We ran DFT-PBEsol on ordered Mg$_{0.5}$Zn$_{0.5}$O (P3m1, trigonal) ((0001)-plane biaxial strain: +1%) and found that its G$_{VRH}$ is 41.91 GPa, its Hill-averaged Young's modulus is 113.2 GPa, its elastic stiffness constant C$_{11}$ is 195.1 GPa, its elastic stiffness constant C$_{12}$ is 109.8 GPa and its elastic stiffness constant C$_{13}$ is 98.63 GPa.
When WVCN (R3m, rhombohedral) is calculated with PET-MAD-S 1.6 (machine-learned potential) (remark: without LO-TO splitting), the highest-frequency Γ mode without LO–TO splitting is 711 cm⁻¹.
When Mo$_2$NbW (Fm$\bar{3}$m, cubic) is calculated with DFT-PBEsol (remark: without LO-TO splitting), the highest-frequency Γ mode without LO–TO splitting is 250 cm⁻¹.
When perovskite KMgF3 (Pm-3m) (at 9 GPa) is calculated with DFT-PBE, the average volume per atom is 12.2 A^3/atom. As measured, KMgF3 (Pm-3m) at ambient pressure has a volume of 12.70 Å³/atom (diffraction).
We ran DFT-PBEsol on HgCdSe2 (R3m) and found that its ρ is 6.830 g/cc, its mean nearest-neighbour distance is 2.646 angstrom, its lattice parameter a is 4.330 angstrom, its c-axis lattice parameter is 21.15 angstrom and its mean distance d$_{avg}$ of the 4 nearest atoms from the Cd site is 2.642 angstrom.
We ran WC on RuTiCN (P3m1, trigonal) and found that its near-Fermi-level density of states (DOS, window half-width ≈ 0.2 eV) is 0.403 states/eV per atom and its average Fermi velocity is 3.701 10⁵ m/s.
When HgCa (R$\bar{3}$m, rhombohedral) is calculated with PET-OMAD-S (machine-learned potential), the average volume per atom is 25.7 A^3/atom.
We ran SCAN on trimolybdenum silicide (Mo$_3$Si) (Pm$\bar{3}$n, cubic) (keeping the V$_3$Si lattice) and found that its near-Fermi-level density of states (DOS, window half-width ≈ 0.2 eV) is 0.405 states/eV per atom.